{"formula": "h-BN-like GaN with 25% Er substitution on the cation sublattice, layers constrained to be planar", "case": "zero stress, one Ga₃₆Er₁₂N₄₈ special quasirandom structure (SQS)", "xc": "r²SCAN", "remark": "not checked against measurements", "a-axis lattice parameter [angstrom]": 3.472, "lattice constant c [angstrom]": 4.778}
{"formula": "Pca2₁ ZrO₂", "case": "(001) epitaxial film, in-plane biaxial strain -2%", "xc": "LDA", "remark": "not checked against measurements", "a-axis lattice parameter [angstrom]": 5.109, "unit-cell parameter b [angstrom]": 4.916, "lattice constant c [angstrom]": 5.105}
{"formula": "AlN (wurtzite), Y content 33.3% of cation sites", "case": "zero stress, one Al₃₂Y₁₆N₄₈ special quasirandom structure (SQS)", "xc": "HSE06", "remark": "not checked against measurements", "a-axis lattice parameter [angstrom]": 3.348, "lattice constant c [angstrom]": 5.160}
{"formula": "h-BN-like ZnO with 50% Mg substitution on the cation sublattice, layers constrained to be planar", "case": "εxx = εyy = +1% referred to the wurtzite phase's (0001) plane, one SQS realization, Zn₂₄Mg₂₄O₄₈", "xc": "LDA", "remark": "not checked against measurements", "a-axis lattice parameter [angstrom]": 3.247, "lattice constant c [angstrom]": 4.496}
{"formula": "GaN (wurtzite), Lu content 33.3% of cation sites", "case": "(0001) film, -2% biaxial strain, one Ga₃₂Lu₁₆N₄₈ SQS", "xc": "LDA", "remark": "not checked against measurements", "a-axis lattice parameter [angstrom]": 3.260, "lattice constant c [angstrom]": 5.328}
{"formula": "wurtzite AlN with Ca on 16.7% of the cation sites and Si on 16.7% of the cation sites", "case": "(0001) film at 0% biaxial strain, one quasi-random Al32Ca8Si8N48 cell", "xc": "GGA-PBEsol", "remark": "not checked against measurements", "a-axis lattice parameter [angstrom]": 3.187, "lattice constant c [angstrom]": 5.080}
{"formula": "Lu4Ni13C4", "sg": "Cmmm", "case": "axes c < a < b", "xc": "r²SCAN", "a-axis length [angstrom]": 11.555, "b-axis lattice constant [angstrom]": 11.824, "lattice parameter c [angstrom]": 3.789}
{"formula": "wurtzite GaN carrying Mg on the cation sublattice at 4.17% site occupancy and O on the anion sublattice at 4.17% site occupancy", "case": "zero stress, one Ga₄₆Mg₂N₄₆O₂ special quasirandom structure (SQS)", "xc": "GGA-PBEsol", "remark": "not checked against measurements", "a-axis lattice parameter [angstrom]": 3.189, "lattice constant c [angstrom]": 5.189}
{"formula": "MgZr2", "sg": "R-3m", "xc": "GGA-PBEsol", "hexagonal lattice constant a [angstrom]": 3.185, "hexagonal lattice constant c [angstrom]": 23.196}
{"formula": "polar Pca2₁ ZrO₂ containing Ga on 6.25% of cation sites together with compensating O-site vacancies on 1.56% of O sites", "case": "(111) film, +1% biaxial strain, one Zr₃₀Ga₂O₆₃ SQS", "xc": "LDA", "remark": "not checked against measurements", "a-axis lattice parameter [angstrom]": 5.223, "unit-cell parameter b [angstrom]": 5.020, "lattice constant c [angstrom]": 5.035}
{"formula": "chalcopyrite CuTlSe₂", "xc": "r²SCAN", "a-axis length [angstrom]": 5.892, "lattice parameter c [angstrom]": 11.844, "measured": "a = 5.832, c = 11.63 Å (chalcopyrite)"}
{"formula": "Ca-Sn co-doped wurtzite GaN with 16.7% Ca and 16.7% Sn on the cation sites", "case": "zero stress, one Ga₃₂Ca₈Sn₈N₄₈ special quasirandom structure (SQS)", "xc": "HSE06", "remark": "not checked against measurements", "a-axis lattice parameter [angstrom]": 3.336, "lattice constant c [angstrom]": 5.357}
{"formula": "polar orthorhombic (Pca21) HfO2 with Fe on 18.8% of the cation sites and compensating vacancies on 4.69% of the O sites", "case": "stress-free, one quasi-random Hf26Fe6O61 cell", "xc": "GGA-PBEsol", "remark": "not checked against measurements", "a-axis lattice parameter [angstrom]": 5.189, "unit-cell parameter b [angstrom]": 5.002, "lattice constant c [angstrom]": 5.031}
{"formula": "polar orthorhombic (Pca21) HfO2 with Sm on 12.5% of the cation sites and compensating vacancies on 3.12% of the O sites", "case": "stress-free, one quasi-random Hf28Sm4O62 cell", "xc": "HSE06", "remark": "not checked against measurements", "a-axis lattice parameter [angstrom]": 5.281, "unit-cell parameter b [angstrom]": 5.087, "lattice constant c [angstrom]": 5.142}
{"formula": "orthorhombic NiSi", "sg": "Pmmn, orthorhombic", "case": "c > b > a", "xc": "GGA-PBEsol", "a-axis length [angstrom]": 2.951, "b-axis lattice constant [angstrom]": 3.276, "lattice parameter c [angstrom]": 4.674, "measured": "a = 3.021 Å (synchrotron powder XRD, on the paper's own axes)"}
{"formula": "CaTiO₃ perovskite (2 Ga_Ti + 1 O vacancy per 8 f.u.)", "case": "lowest in energy of the configurations tested, no applied stress, space group Pm, referred to pseudocubic axes a ≤ b ≤ c", "xc": "GGA-PBEsol", "remark": "not checked against measurements", "cell length a [angstrom]": 3.795, "b lattice parameter [angstrom]": 3.804, "lattice parameter c [angstrom]": 3.810, "volume per formula unit [Å3]": 54.98, "mean metal–anion–metal bridging angle between octahedra [°]": 153.4, "maximum deviation of the cell angles from 90° [°]": 1.0}
{"formula": "Al₀.₇₅Sc₀.₂₅N (wurtzite), La content 16.7% of cation sites", "case": "(0001) film, +3% biaxial strain, one Al₂₈Sc₁₂La₈N₄₈ SQS", "xc": "r2SCAN+rVV10", "remark": "not checked against measurements", "a-axis lattice parameter [angstrom]": 3.465, "lattice constant c [angstrom]": 5.020}
{"formula": "180° domain wall of (010) orientation in Zr₀.₈₇₅Ce₀.₁₂₅O₂ in its polar orthorhombic Pca2_1 structure", "case": "tetragonal distortion pattern reversed across the wall, polar layers aligned, Pbca-like at the wall, single random configuration of 168 sites", "xc": "r2SCAN+rVV10", "lattice parameter a of a single domain [angstrom]": 5.305, "lattice constant b (of a single domain) [Å]": 5.114, "c_single-domain [angstrom]": 5.139}
{"formula": "hexagonal AlPtZr", "sg": "P6̄2m, hexagonal", "xc": "r²SCAN", "a-axis length [angstrom]": 6.799, "lattice parameter c [angstrom]": 3.987}
{"formula": "cubic zinc-blende ZnO with 4.17% of the cations substituted by Ca", "case": "zero stress, one Zn₄₆Ca₂O₄₈ special quasirandom structure (SQS)", "xc": "r²SCAN", "remark": "not checked against measurements", "a-axis lattice parameter [angstrom]": 4.577}
{"formula": "layered hexagonal (held flat) AlN with Lu on 33.3% of the cation sites", "case": "clamped to the wurtzite phase's (0001) plane at +3% biaxial strain, one quasi-random Al32Lu16N48 cell", "xc": "r²SCAN", "remark": "not checked against measurements", "a-axis lattice parameter [angstrom]": 3.415, "lattice constant c [angstrom]": 4.551}
{"formula": "polar orthorhombic (Pca2_1) ZrO₂, Al on 6.25% of cation sites, Ce on 3.12% of cation sites, compensating O vacancies on 1.56% of O sites", "case": "zero stress, one Zr₂₉Al₂CeO₆₃ special quasirandom structure (SQS)", "xc": "r²SCAN", "remark": "not checked against measurements", "a-axis lattice parameter [angstrom]": 5.282, "unit-cell parameter b [angstrom]": 5.066, "lattice constant c [angstrom]": 5.083}
{"formula": "tetragonal Cd₂Hg", "sg": "I4/mmm, tetragonal", "xc": "RPBE", "a-axis length [angstrom]": 4.152, "lattice parameter c [angstrom]": 8.946, "measured": "a = 3.965, c = 8.607 Å (MoSi2 type)"}
{"formula": "polar orthorhombic (Pca21) HfO2 with La on 6.25% of the cation sites and compensating vacancies on 1.56% of the O sites", "case": "(001) film at +2% biaxial strain, one quasi-random Hf30La2O63 cell", "xc": "GGA-PBEsol", "remark": "not checked against measurements", "a-axis lattice parameter [angstrom]": 5.364, "unit-cell parameter b [angstrom]": 5.145, "lattice constant c [angstrom]": 5.028}
{"formula": "Zn-Hf co-doped wurtzite AlN with 4.17% Zn and 4.17% Hf on the cation sites", "case": "zero stress, one Al₄₄Zn₂Hf₂N₄₈ special quasirandom structure (SQS)", "xc": "GGA-PBEsol", "remark": "not checked against measurements", "a-axis lattice parameter [angstrom]": 3.139, "lattice constant c [angstrom]": 5.003}
{"formula": "tetragonal Ru₂MgSc₃", "sg": "P4/mmm, tetragonal", "xc": "r²SCAN", "a-axis length [angstrom]": 3.241, "lattice parameter c [angstrom]": 10.795}
{"formula": "polar Pca2₁ Hf₀.₅Zr₀.₅O₂ containing Sr on 3.12% of cation sites together with compensating O-site vacancies on 1.56% of O sites", "case": "(111) film, +2% biaxial strain, one Zr₁₆Hf₁₅SrO₆₃ SQS", "xc": "r2SCAN+rVV10", "remark": "not checked against measurements", "a-axis lattice parameter [angstrom]": 5.305, "unit-cell parameter b [angstrom]": 5.089, "lattice constant c [angstrom]": 5.119}
{"formula": "cubic zinc-blende GaN with 4.17% of the cations substituted by In", "case": "zero stress, one Ga₄₆In₂N₄₈ special quasirandom structure (SQS)", "xc": "r2SCAN+rVV10", "remark": "not checked against measurements", "a-axis lattice parameter [angstrom]": 4.509}
{"formula": "Mg-Ge co-doped wurtzite AlN with 4.17% Mg and 4.17% Ge on the cation sites", "case": "zero stress, one Al₄₄Mg₂Ge₂N₄₈ special quasirandom structure (SQS)", "xc": "HSE06", "remark": "not checked against measurements", "a-axis lattice parameter [angstrom]": 3.115, "lattice constant c [angstrom]": 4.986}
{"formula": "Li-Sc co-doped wurtzite ZnO with 25% Li and 25% Sc on the cation sites", "case": "zero stress, one Zn₂₄Li₁₂Sc₁₂O₄₈ special quasirandom structure (SQS)", "xc": "r2SCAN+rVV10", "remark": "not checked against measurements", "a-axis lattice parameter [angstrom]": 3.399, "lattice constant c [angstrom]": 4.635}
{"formula": "AlN (wurtzite), Sc content 33.3% of cation sites", "case": "(0001) film, -3% biaxial strain, one Al₃₂Sc₁₆N₄₈ SQS", "xc": "r²SCAN", "remark": "not checked against measurements", "a-axis lattice parameter [angstrom]": 3.166, "lattice constant c [angstrom]": 5.179}
{"formula": "AgCdSb", "sg": "F-43m", "xc": "r²SCAN", "remark": "without dispersion, so weakly bound layers or chains may lie too far apart", "a-axis length [angstrom]": 6.617}